Calculated properties

* YFe$_2$SiGe [I4mm]: r2SCAN (remark: doubtful: it relaxed to a cell whose proportions differ from the given one's by over 8%) volume 16.1 Å³/atom
* Zn$_6$S$_3$Se$_2$Te [P3m1], biaxially strained by -0.75% in the (0001) plane: Stillinger-Weber (force field) volume 22.3 Å³/atom
* Sr$_2$OPo [P4/nmm]: r2SCAN+D4 volume 28.0 Å³/atom
* Mg$_2$La$_2$Sb$_2$N [I4/mmm]: r2SCAN+D3(BJ) volume 23.7 Å³/atom
* monoclinic fergusonite lutetium niobate, biaxially strained by -1% in the (001) plane: PET-MAD-S 1.6 (machine-learned potential) volume 11.7 Å³/atom
* CsNa$_2$LaCl$_6$ [R3]: SCAN+rVV10 volume 29.2 Å³/atom
* LaSc$_2$Si$_3$ [P4/mmm]: rMS-RPBEl volume 20.3 Å³/atom
* GaAl$_3$Sb$_3$As [Pmm2]: BEEF-vdW volume 28.8 Å³/atom
* MoCu$_2$ [I4/mmm]: PBEsol volume 12.7 Å³/atom
* aluminum nitride (AlN), biaxially strained by -1.5% in the (11$\bar{2}$0) plane: PBEsol volume 10.3 Å³/atom; vs expt.: unstrained AlN (P63mc): volume 10.43 Å³/atom (diffraction)
* InGaAt6 [C2]: BEEF-vdW volume 47.5 Å³/atom
* Mg$_2$CdZnO$_4$ [R3m], +3% strain applied along the [0001] axis: r2SCAN volume 10.5 Å³/atom
* IrAgCu$_2$ [P4/mmm], at 10 GPa: HSE06 volume 13.1 Å³/atom
* CuNiGe$_4$ [R$\bar{3}$m]: HSE06 volume 16.1 Å³/atom
* Na2GeN2 [I4/mmm], +0.75% biaxial strain in the (100) plane: HSE06 volume 16.7 Å³/atom
* TaPd$_5$ [Cmmm], biaxially strained by +2.4% in the (010) plane: r2SCAN+D3(BJ)+SOC volume 15.2 Å³/atom
* NiCN2 [R-3m], -4.5% biaxial strain in the (0001) plane: GAM volume 9.7 Å³/atom; vs expt.: unstrained NiCN2 (P63/mmc): volume 9.98 Å³/atom (293 K, diffraction)
* Y3CuAl3Ge2 [P-62m]: PBEsol volume 19.2 Å³/atom
* ScGaN$_2$ [Cm]: MS1 volume 12.6 Å³/atom
* InGa5ScN7 [R3m]: r2SCAN volume 12.4 Å³/atom
* PtSiGe [Pmn2$_1$]: r2SCAN volume 16.8 Å³/atom
* In5P4Sb [Imm2], -2.4% biaxial strain in the (100) plane: GFN1-xTB (tight binding) volume 27.2 Å³/atom
* TiNbMoGa [P4mm]: PBEsol volume 15.8 Å³/atom
* HfPt2Zn [P4/mmm]: r2SCAN+SOC volume 16.1 Å³/atom